First-principles data

Calculations on SnP₃ [R-3m] with r2SCAN yield a density of states within about 0.4 eV of the Fermi level of 0.207 states/eV per atom.
Calculations on Ag₂La [Imma] with r2SCAN+SOC (remark: doubtful: it includes the strain energy of another functional's geometry) yield a formation energy of -0.3 eV/atom.
With MACE-MPA-0 (machine-learned potential), we obtain for the (11-20) surface plane of PtMgO₂ [R-3m] (8.9 Å thick film) a surface energy of 0.8 J/m2.
With HSEsol, we obtain for manganese substituting for lithium in LiH₂N [P4₂/ncm] (25% Mn doping) (remark: doubtful: the moment doesn't fit the electron count, so bands are partly filled on this k-mesh) a theoretical widest gap near the Fermi level of 1.274 eV, a theoretical gap between filled and empty levels of 0.000 eV, a net spin moment of the cell of 4.126 μB and a largest spin moment on one atom of 3.758 μB.
Calculations on rock-salt ScN [Fm-3m] with PBE yield a bulk modulus of 199 GPa. In the lab, ScN (Fm-3m) shows a bulk modulus of 221 GPa (powder, synchrotron XRD in a diamond anvil cell to 53.9 GPa).
With PBE+D3(BJ), we obtain for a 2D sheet of BiSbSeTe₂ [C2/m] (1-layer-thick film) a formation energy of -0.2 eV/atom.
Calculations on the (11-20) surface plane of SnPb₂S₂Se [P3m1] (8.5 Å thick film) with PW91 yield an electron affinity of 3.4 eV.
With PBEsol, we obtain for mercury substituting for bismuth (site 2 of 2) in TiBi₂NiS₆ [R3] (1/8 substitution) (remark: not the ground state) a net spin moment of the cell of 6.952 μB and a largest spin moment on one atom of 1.043 μB.
Calculations on TaInSe2 [P-6m2] with PBE yield a density of states within about 0.2 eV of the Fermi level of 0.372 states/eV per atom and a mean Fermi velocity of 4.913 10⁵ m/s.
Calculations on CdPbSTe [R3m] with PBE yield a lattice constant a of 4.271 Å and a lattice constant c of 21.02 Å.
Calculations on the (110) surface of MgZn2O3 [Cmc21] (9.7 Å film) with PBE yield a mean distance to the nearest neighbour of 1.935 Å, a distance between the film's outermost nuclei of 9.076 Å and a shortest distance between two atoms of 1.871 Å.
Calculations on the (10-10) surface of MoC [P63/mmc] (7.5 Å film) with PBEsol yield a work function of 4.7 eV. Experimentally, MoC (phase not stated) has a work function of 3.8 eV.